Calculated properties

## TaIrCu (Cmcm)
PET-OMAD-S (machine-learned potential) results
volume: 14.9 Å³ per atom

## Ba4SSe3 (R-3m)
DFT-PBEsol results
volume: 34.2 Å³ per atom

## Al6P2AsSb3 (P3m1), -3% isotropic strain within the (11-20) plane
vdW-DF3-opt2 results
volume: 24.4 Å³ per atom

## Hf2CuPdAl2 (C2/m)
DFT-PBEsol results
volume: 16.0 Å³ per atom

## Cr2InB (P63/mmc)
DFT (LDA) results
remark: doubtful
volume: 12.2 Å³ per atom

## BaCdAl2Si (Imm2)
DFT-PBEsol results
volume: 22.8 Å³ per atom

## Na2YInI6 (R3)
DFT-PBEsol results
volume: 39.7 Å³ per atom

## WTi3N4 (Cmm2)
DFT-HSE06 results
volume: 9.7 Å³ per atom

## LuSbO4 (C2/c)
DFT-HSE06 results
volume: 12.0 Å³ per atom

## NbMoCu6 (P4/mmm)
MACE-MPA-0 (machine-learned potential) results
volume: 13.3 Å³ per atom

## Cu2FeBr4 (I-42m)
r²SCAN+rVV10 results
volume: 24.7 Å³ per atom

## Nb10SnPb (C2/m), uniaxial strain ∥ [100]: -2.25%
PET-OMAD-S (machine-learned potential) results
volume: 18.1 Å³ per atom

## rock salt lead(II) selenide (Fm-3m), +1% isotropic strain within the (110) plane
vdW-DF-cx results
volume: 29.8 Å³ per atom
experimental value: unstrained PbSe (Fm-3m): volume = 28.67 Å³/atom (298 K, diffraction)

## Si2CGe (P-4m2), 7.5 GPa
DFT-r2SCAN results
volume: 14.3 Å³ per atom

## Cu2GaAlO4 (Pmma)
BLYP+D3 results
volume: 10.9 Å³ per atom

## Nb4CuIn (I422)
SevenNet-0 (machine-learned potential) results
volume: 17.7 Å³ per atom

## RuB2-type osmium diboride, 1.5 GPa
rMS-RPBEl results
volume: 9.1 Å³ per atom
experimental value: OsB2 (Pmmn) at ambient pressure: volume = 9.14 Å³/atom (diffraction)

## pentacopper silicide (Cu5Si) (Cmmm)
SevenNet-0 (machine-learned potential) results
volume: 11.9 Å³ per atom

## Mg3Zn2HgS6 (P3m1)
r²SCAN+rVV10 results
volume: 21.9 Å³ per atom

## Lu3ScZn2In2 (I4mm)
r²SCAN+D3(BJ)-ATM results
volume: 21.7 Å³ per atom

## CaAgO2 (C2/m)
BEEF-vdW results
volume: 14.1 Å³ per atom

## B7N2P4As (R3m)
DFT-HSE06 results
volume: 10.3 Å³ per atom

## SnHfO3 (P21/m)
DFT-PBEsol results
volume: 14.1 Å³ per atom

## BaHfBi2 (R-3m)
DFT-r2SCAN results
volume: 34.3 Å³ per atom